{"compound": "γ-Cu3Sn", "method": "r2SCAN+D3(BJ)", "density of states within about 0.2 eV of the Fermi level [states/eV per atom]": 0.198, "mean Fermi velocity [10⁵ m/s]": 13.07, "energy relative to the Pmmn structure [meV/atom]": 56.67}
{"compound": "TiSiO4", "space_group": "Cmmm, #65", "method": "PBE+U", "hole mass (harmonic mean over directions) [m_e]": 1.798, "shear modulus (Hill average) [GPa]": 142.1, "Young's modulus (Hill average) [GPa]": 354.3, "Poisson's ratio (Hill average)": 0.247, "longitudinal speed of sound in a polycrystal [km/s]": 10.14}
{"compound": "Mg2CdZnSe4", "space_group": "P4/mmm", "system": "-2.25% biaxial strain in the (110) plane", "method": "SevenNet-0 (machine-learned potential)", "energy relative to the unstrained cell [meV/atom]": 8.087, "mean in-plane stress, positive in tension [GPa]": -2.721}
{"compound": "wurtzite GaP", "space_group": "P63mc", "method": "LDA", "computed band gap [eV]": 1.26, "experimental value": "GaP (P63mc): band gap 2.19 eV (nanostructure, film, 10 K, photoluminescence excitation)"}
{"compound": "CdSnO3", "space_group": "R32, #155", "method": "PBE", "remark": "doubtful", "hole mass (harmonic mean over directions) [m_e]": 1.700}
{"compound": "anti-NiAs-type NbN", "system": "(10-10) in-plane biaxial strain of -3%", "method": "PBE", "computed band gap [eV]": 0.00, "experimental value": "unstrained NbN (phase not stated): band gap 0 eV (a metal, no gap)"}
{"compound": "MnFePtNi5", "space_group": "Immm, #71", "method": "SevenNet-0 (machine-learned potential)", "energy of formation [eV per atom]": -0.07}
{"compound": "Hg5SSe4", "space_group": "R3m, #160", "system": "under uniaxial strain of -2% in the [0001] direction", "method": "r2SCAN", "energy relative to the unstrained cell [meV/atom]": 2.107, "uniaxial stress, positive in tension [GPa]": -1.079}
{"compound": "MoPtNi", "space_group": "Imm2, #44", "method": "PBEsol", "volume [Å³ per atom]": 13.5}
{"compound": "Ba2TiNbO6", "space_group": "P4/mmm", "method": "SevenNet-l3i5 (machine-learned potential)", "remark": "without LO-TO splitting", "top optical phonon [cm⁻¹]": 504}
{"compound": "Cu2CoSn", "space_group": "Fm-3m", "method": "PBEsol", "density of states within about 0.2 eV of the Fermi level [states/eV per atom]": 0.785, "mean Fermi velocity [10⁵ m/s]": 3.882, "spin polarisation near the Fermi level [%]": -41.42, "largest spin moment on one atom [μB]": 0.802}
{"compound": "NiAl2", "space_group": "P-3m1", "system": "+1% biaxial strain in the (0001) plane", "method": "LDA", "remark": "doubtful", "mean Fermi velocity [10⁵ m/s]": 5.789}
{"compound": "Sr3Si2P4", "space_group": "C2/c, #15", "method": "r2SCAN", "energy of formation [eV per atom]": -1.04}
{"compound": "AgCuCr2O4", "space_group": "C2/m, #12", "system": "[100], [010] shear strain component = +2.25%", "method": "PBE+rVV10L+U", "net moment [μB per atom]": 0.75}
{"compound": "AgHgH3", "space_group": "Pm-3m", "method": "PET-MAD-S 1.6 (machine-learned potential)", "lowest optical phonon at the zone centre (negative if imaginary) [cm⁻¹]": -280.4}
{"compound": "MnBi2Se4", "system": "atomically thin sheet", "method": "HSE06", "computed band gap [eV]": 1.42}
{"compound": "Zn3In2Te6", "space_group": "P3m1", "method": "PBEsol+D4", "remark": "doubtful", "elastic constant C11 [GPa]": 15.32, "elastic constant C12 [GPa]": 87.10, "elastic constant C13 [GPa]": 30.71, "elastic constant C33 [GPa]": 79.14, "elastic constant C44 [GPa]": 9.55}
{"compound": "LiCr2Ga3O8", "space_group": "R3m, #160", "method": "PBE+U", "net moment [μB per atom]": 0.43}
{"compound": "4H-SiC", "method": "PBEsol", "remark": "without LO-TO splitting", "top optical phonon [cm⁻¹]": 906, "experimental value": "SiC (3C (zinc blende), F-43m): highest zone-centre phonon 797.5 cm⁻¹ (292 K, FTIR reflectance)"}
{"compound": "siderite (FeCO3)", "space_group": "R-3c, #167", "system": "(0001) in-plane biaxial strain of -1.6%", "method": "LDA", "density of states within about 0.2 eV of the Fermi level [states/eV per atom]": 1.008, "spin polarisation near the Fermi level [%]": -100, "largest spin moment on one atom [μB]": 3.546, "experimental value": "unstrained FeCO3 (calcite type, R-3c): ordered moment 5 μB (for Fe, neutron diffraction)"}
{"compound": "BiYO2Te", "space_group": "I4mm, #107", "system": "uniaxial [100] strain of +2.4%, laterally clamped", "method": "PBE+D3(BJ)", "energy relative to the unstrained cell [meV/atom]": 5.277, "uniaxial stress, positive in tension [GPa]": 3.761}
{"compound": "Sr3Ir2MnO9", "space_group": "P63mc", "method": "r2SCAN", "net moment [μB per atom]": 0.00}
{"compound": "ReSeTe", "system": "sheet", "method": "PBE", "remark": "doubtful", "work function [eV]": 3.48}
{"compound": "Ru6Rh7Co", "space_group": "P3m1, #156", "system": "+2% (0001) biaxial strain, out-of-plane dimension fixed", "method": "PBE", "net moment [μB per atom]": 0.12}
{"compound": "AgScO2", "space_group": "P4/mmm, #123", "method": "optB86b-vdW", "remark": "doubtful", "density of states within about 0.2 eV of the Fermi level [states/eV per atom]": 0.401}
{"compound": "FeS", "system": "atomically thin sheet", "method": "HSE06", "computed band gap [eV]": 0.00}
{"compound": "TiMoN2", "space_group": "P-6m2, #187", "method": "r2SCAN", "volume [Å³ per atom]": 9.7}
{"compound": "TiNbO4", "space_group": "I-4m2, #119", "system": "under uniaxial strain of +1.6% in the [110] direction", "method": "r2SCAN", "net moment [μB per atom]": 0.12}
{"compound": "α-MnTe", "space_group": "P63/mmc", "system": "+2.4% biaxial strain in the (0001) plane, other dimensions held", "method": "SevenNet-0 (machine-learned potential)", "remark": "doubtful: it relaxed to a cell whose proportions differ from the given one's by over 8%", "energy relative to the unstrained cell [meV/atom]": 9.524, "mean in-plane stress, positive in tension [GPa]": 2.650}
{"compound": "ReNiAs", "space_group": "F-43m, #216", "system": "lattice parameters set to ReNiSb values", "method": "rSCAN", "net moment [μB per atom]": 1.17}
{"compound": "Sc2Ta2GaAs", "space_group": "F222, #22", "system": "(010) in-plane biaxial strain of -1.6%", "method": "PET-MAD-S 1.6 (machine-learned potential)", "volume [Å³ per atom]": 17.5}
{"compound": "NiPdSi2", "space_group": "Pmn21, #31", "method": "PBE", "density [g/cm³]": 6.699, "mean distance to the nearest neighbour [Å]": 2.358, "lattice constant a [Å]": 3.407, "lattice constant b [Å]": 5.432, "lattice constant c [Å]": 5.927, "mean distance from the Ni site to its 10 nearest neighbours [Å]": 2.590}